Mg₂AgAlS₄ [I4̄2m, #121], (100) facet, 5.7 Å thin film by hybrid DFT (HSE06) => electron affinity 4.21 eV
CdHg₄SeTe₄ [Imm2, #44] by PET-OMAD-S+D3(BJ) (machine-learned potential) => formation energy -0.10 eV per atom
Ce₂InGe₂ [P4/mbm, #127] by DFT-PBEsol => volume 23.3 Å³ per atom; vs measured: volume 25.06 Å³/atom (diffraction)
YNiIn₂ [Cmcm, #63], (001) facet, 3.6 Å thin film by mBEEF => work function 4.03 eV
Bi₃Te₄, two-dimensional (2D) nanosheet by DFT-PBEsol => work function 4.36 eV
Li₂TaO₃ [C2/m, #12], (010) facet, 4.4 Å thin film by TASK => electron affinity 1.21 eV
ordered Hf₀.₅Zr₀.₅Ir₃ [P4/mmm, #123], W_Zr, 1 out of 4 by OFR2 => density of states within about 0.4 eV of the Fermi level 0.649 states/eV per atom
CaIrGa₄ [Pmma, #51], Hg_Ga (next to 2 Ca, 8 Ga and 2 Ir), 1 out of 16 by vdW-DF => density of states within about 0.4 eV of the Fermi level 0.302 states/eV per atom
Mg₂CdHgTe₄ [P3m1, #156] by DFT-PBEsol => electron effective mass 0.07 electron masses
Rh₃Cu [I4/mmm, #139] by hybrid DFT (HSE06) => density of states within about 0.4 eV of the Fermi level 0.739 states/eV per atom
MoV₃S₈ [P1, #1], N_S (site 5 of 8), 1 out of 16 by rVV10 => lattice constant a 3.193 Å, lattice constant b 5.538 Å, lattice constant c 12.15 Å, mean distance from the doped site to its 3 nearest neighbours 1.919 Å, change in volume per atom -1.000 %
InWO₄F [C2/m, #12], P_O (site 1 of 3), 1 out of 16 by DFT-PBEsol => net spin moment of the cell 1 μB, largest spin moment on one atom 0.436 μB
VTi₃C₃N [R3m, #160], (112̄0) facet, 6.0 Å thin film by DFT (LDA) => density of states within about 0.2 eV of the Fermi level 0.529 states/eV per atom
In4AlP4Sb [Imm2], neutral Li interstitial, 30-atom cell, from the pure elements by hybrid DFT (HSE06) (remark: doubtful: it includes the strain energy of another functional's geometry) => formation energy 0.46 eV
AgMnBr₃ [C2/m, #12] by DFT (r2SCAN) => hole mass (harmonic mean over directions) 1.208 m_e, largest spin moment on one atom 4.616 μB
RuAl₆Si₂ [P6̄2m, #189] by PBEsol+DMFT => largest lasting moment of a d shell in the paramagnet 0.062 μB, largest instantaneous moment of a d shell 1.330 μB, mass enhancement of the quasiparticles 1.023
Mo₂C [Pnnm, #58], neutral Va_Mo, 24-atom host supercell, Mo-rich regime by DFT (LDA) (remark: doubtful: it includes the strain energy of another functional's geometry) => formation energy 3.24 eV
V2RhPt [Cmmm], neutral V-on-Rh antisite, 32-atom cell by DFT (LDA) => density of states within about 0.4 eV of the Fermi level 0.996 states/eV per atom
delafossite ScCuO₂ [R3̄m, #166], Cd_Sc, 1 out of 13 by DFT-PBEsol => net spin moment of the cell 1 μB, largest spin moment on one atom 0.084 μB
GaAl₄BP₆ [P1, #1], Pb_Al (site 2 of 4), 1 out of 8 by r2SCAN+D3(BJ) (remark: doubtful: it includes the strain energy of another functional's geometry) => substitution energy 2.64 eV
MgY3Co8 [R3m] by DFT-PBEsol => lattice constant a 4.933 Å, lattice constant c 24.26 Å
Sn₂CdS₃ [I4/mmm, #139] by DFT (LDA) => volume 22.1 Å³ per atom
PbSnTeS [Pmmm] by MS1 => volume 29.5 Å³ per atom
Ti3V2C5 [C2/m], neutral V-on-Ti antisite (site 2 of 2), 30-atom cell, from the pure elements by PET-OMAD-S (machine-learned potential) => formation energy 0.80 eV